Simulation summary

Crystal; Space group; System; Theory; Calculated minimum direct band gap [eV]; experiment
Te2V2O9; Fdd2, orthorhombic; under biaxial strain of +3% in the (001) plane, other dimensions fixed; DFT (PBEsol); 2.142; Te2V2O9 (Fdd2): optical gap = 2.0 eV (roughly, from the cutoff near 620 nm, at an unstated temperature, by optical transmission, on a single crystal)
TiPtSi; F-43m, cubic; -; PBE0; 3.324; -